Simulation summary

Cu₂ZnO₄ (space group I4₁/a, #88)
functional: r2SCAN+U
density: 6.30 g/cm³
energy above competing phases: 115 meV/atom

GeMoO₅ (space group P1̄, #2)
functional: r2SCAN+rVV10
volume: 10.6 Å³ per atom

Sc₂B (space group P3̄m1, #164)
functional: DFT (r2SCAN)
volume: 17.3 Å³ per atom

Mn₃ZrS₅ (space group C2/m, #12)
functional: r2SCAN+rVV10
energy of formation: -1.32 eV per atom

NiAu₂ZrO₄ (space group P1̄, #2)
functional: r2SCAN+U
net moment: 0.00 μB per atom

Au₂CSe (space group Amm2, #38)
functional: r2SCAN+rVV10
density: 9.64 g/cm³
energy above competing phases: 894 meV/atom
cohesive energy: 3.66 eV/atom
states at Fermi level: 0.25 per eV per atom

CoSc₂VN₄ (space group P1̄, #2)
functional: DFT (r2SCAN)
density: 4.81 g/cm³
energy above competing phases: 74 meV/atom
cohesive energy: 5.93 eV/atom
states at Fermi level: 0.21 per eV per atom

AgIn₂AsS₂ (space group I4̄m2, #119)
functional: r2SCAN+rVV10
shear modulus: 17 GPa
Young's modulus: 47 GPa

Sr₂Ga₂TiTa₂O₁₀ (space group Imm2, #44)
functional: DFT (r2SCAN)
calculated band gap: 1.60 eV

GaSn₄Sb (space group P6₃mc, #186), (101̄3) surface plane
functional: r2SCAN+rVV10
surface energy: 0.76 J/m²

BaSrBiF₇ (space group P2₁2₁2₁, #19), spin-restricted
functional: DFT (r2SCAN)
calculated band gap: 5.43 eV

GaSnSb (space group P6₃mc, #186), (112̄6) surface plane
functional: r2SCAN+rVV10
surface energy: 0.73 J/m²

B₉C₃F₁₅ (space group R3̄, #148)
functional: hybrid DFT (HSE06)
calculated band gap: 6.92 eV

HfCo₂Bi (space group P6₃/mmc, #194)
functional: r2SCAN+rVV10
energy of formation: -0.07 eV per atom

Cu₃SF (space group P31c, #159)
functional: r2SCAN+rVV10
calculated least direct gap: 0.65 eV

Mn₃Co₆Ge₂P (space group P3̄m1, #164), double counting: fixed, kelvin: 600
functional: r2SCAN+DMFT at 600 K with a fixed double counting
magnetic ions' share of the states at the poorer edge of the gap by DMFT, taken as 0 if there is no gap or a wide band sets it: 0.00 %

NiO (space group P6₃/mmc, #194)
functional: r2SCAN+U+rVV10
calculated least direct gap: 3.36 eV
lab value: NiO (R-3m): band gap 4.0 eV (powder, O K-edge x-ray emission and absorption)

B₃AsP₂ (space group Imm2, #44)
functional: r2SCAN+rVV10
net moment: 0.00 μB per atom

VFeRuSi (space group F-43m)
functional: DFT (r2SCAN)
largest atomic moment: 1.91 μB
magnetisation: 0.00 T
size of the spin polarisation at Fermi level: 0.00 %
lead of parallel spins over the best other order: -76 meV per magnetic atom

K₂CoP (space group Amm2, #38)
functional: DFT (PBEsol)
density: 2.80 g/cm³

Cu₅O₄ (space group P1̄, #2)
functional: hybrid DFT (HSE06)
largest atomic moment: 0.71 μB
magnetisation: 0.00 T

CuFeHf₂O₆ (space group P1̄, #2)
functional: r2SCAN+U
calculated band gap: 1.17 eV

Ba₃V₄Ag₃ (space group P1̄, #2)
functional: DFT (r2SCAN)
volume: 27.8 Å³ per atom

ordered Cd₀.₅Zn₀.₅Se (space group P4̄m2, #115)
functional: hybrid DFT (HSE06)
calculated least direct gap: 1.79 eV
lab value: Cd0.5Zn0.5Se (alloy, F-43m): band gap 2.1 eV (experimental value quoted from Adachi's 2009 compilation)